DFT results

Q: What does r2SCAN give for a (102)-oriented surface of defect chalcopyrite mercury gallium sulfide?
A: The E_surf is 0.5 J/m^2.

Q: What does the study of doping limits (r2SCAN+rVV10, against HSE06's band edges) give for Al2MgSe2Te2 in R-3m?
A: The E_pin(p-type) − E_VBM is 0.90 eV, the n-type doping limit below the conduction band minimum is 0.35 eV and the lower of the two doping limits, each measured into the gap from its band edge is 0.35 eV.

Task: estimate the r2SCAN result for a (201)-oriented surface of As2HfMg in Pnnm.
Answer: VBM depth below vacuum 4.5 eV

Task: estimate the r2SCAN result for AgCu2S2TaTe2 in P2.
Answer: shear modulus 19 GPa and Young's modulus of elasticity 49 GPa

Task: estimate the r2SCAN result for GeNa2O4Zn in Pna2_1.
Answer: theoretical density 3.91 g cm⁻³, decomposition energy ΔEd (compound minus competing phases) 7 meV per atom and atomization energy per atom 4.24 eV atom⁻¹

Q: What does HSE06 give for Ba3In2O6 in I4/mmm?
A: The calculated minimum vertical gap between the valence and conduction bands is 2.89 eV, the calculated band gap with SOC is 2.14 eV, the theoretical density is 6.44 g cm⁻³ and the decomposition energy ΔEd (compound minus competing phases) is -7 meV per atom.
In experiments on it, the band gap is 2.8 eV (tetragonal, powder).

Q: What does r2SCAN give for SrCaU2O8 in P21/m?
A: The formation energy is -3.5 eV atom⁻¹.

Q: What does r2SCAN give for a (001)-oriented surface of MoW2Zn in P4/nmm?
A: The E_surf is 0.9 J/m^2.

Task: estimate the r2SCAN+rVV10 result for Se2Te in C2.
Answer: shear modulus 13 GPa and Young's modulus of elasticity 34 GPa

Q: What does r2SCAN give for Al4BeGa6Mg4Te20 in C2?
A: The shear modulus is 18 GPa and the Young's modulus of elasticity is 46 GPa.

Task: estimate the r2SCAN+U+rVV10 result for CuGa2O12Si4 in P2_1.
Answer: formation energy -2.6 eV atom⁻¹

Q: What does r2SCAN give for Co3NiSn6Te6 in P1?
A: The atomic volume is 24 A^3/atom.

Q: What does r2SCAN give for K4CuCl5 in C2/m?
A: The hole self-trapping energy is 1.16 eV and the separation between the STH level and the top of the valence band is 1.98 eV.

Q: What does r2SCAN give for Os4Sb12Tl in Im-3?
A: The atomic volume is 24 A^3/atom.

Task: estimate the r2SCAN+rVV10 result for rhombohedral GeSe in R3m.
Answer: formation energy -0.2 eV atom⁻¹
In the lab, GeSe (Pnma) shows a formation enthalpy of -50.3 kJ/mol (298.15 K, fluorine combustion calorimetry).

Task: estimate the r2SCAN result for MgHf4N2S4 in P2/m.
Answer: calculated bandgap energy 0.0 eV

Q: What does r2SCAN give for S16Sc13 in R-3m?
A: The compression modulus is 69 GPa.

Q: What does r2SCAN give for HfLaN2 in P6_3/mmc?
A: The magnetic moment is 0.0 μB/atom.

Q: What does r2SCAN+U give for GeH6NiO6 in R-3?
A: The formation energy is -1.3 eV atom⁻¹.

Task: estimate the r2SCAN+rVV10 result for zinc titanium nitride (ZnTiN2) in Pmc2_1.
Answer: magnetic moment 0.0 μB/atom

Task: estimate the r2SCAN result for Sr24Si7O36(SeO4) in P2.
Answer: theoretical density 4.73 g cm⁻³, decomposition energy ΔEd (compound minus competing phases) 39 meV per atom and atomization energy per atom 5.76 eV atom⁻¹

Q: What does r2SCAN+rVV10 give for chromium silicon tritelluride (CrSiTe3) in R-3?
A: The theoretical density is 5.51 g cm⁻³, the decomposition energy ΔEd (compound minus competing phases) is -51 meV per atom and the atomization energy per atom is 3.54 eV atom⁻¹.
Measurements on CrSiTe3 (R-3) find a density of 5.621 g/cm³ (hexagonal, calculated from X-ray cell).

Task: estimate the r2SCAN result for Mg4O5Zn in I4/m.
Answer: calculated bandgap energy 4.1 eV

Q: What does r2SCAN+rVV10 give for a (111)-oriented surface of AgLi2Sb in F-43m (remark: may be polar)?
A: The E_surf is 0.7 J/m^2.

Q: What does r2SCAN+rVV10 give for ScVO4 in C2/c?
A: The atomic volume is 10 A^3/atom.
Experiment gives ScVO4 (I41/amd) a volume of 11.79 Å³/atom (296 K, diffraction).

Q: What does r2SCAN give for the (100) surface of ScNb2Al3 in Cmmm?
A: The workfunction is 3.9 eV.

Task: estimate the r2SCAN result for NaSrSnSe in F-43m.
Answer: theoretical density 4.06 g cm⁻³, decomposition energy ΔEd (compound minus competing phases) 181 meV per atom and atomization energy per atom 3.31 eV atom⁻¹

Task: estimate the r2SCAN+rVV10 result for PdSe3Sr4 in Cmcm.
Answer: theoretical density 4.85 g cm⁻³, decomposition energy ΔEd (compound minus competing phases) 29 meV per atom, atomization energy per atom 4.45 eV atom⁻¹ and DOS(EF) 0.11 per eV per atom

Q: What does r2SCAN give for a (111)-oriented surface of Rh2SnZr in I4/mmm?
A: The workfunction is 4.1 eV.

Task: estimate the r2SCAN result for Ni3YZn9 in C2/m.
Answer: magnetic moment 0.0 μB/atom

Q: What does r2SCAN give for CsH4Y in P4/mbm?
A: The calculated bandgap energy is 1.9 eV.

Q: What does r2SCAN give for Ni2Pt9CuZn3Al in P4/mmm?
A: The theoretical density is 15.96 g cm⁻³, the decomposition energy ΔEd (compound minus competing phases) is 34 meV per atom, the atomization energy per atom is 4.97 eV atom⁻¹ and the DOS(EF) is 0.47 per eV per atom.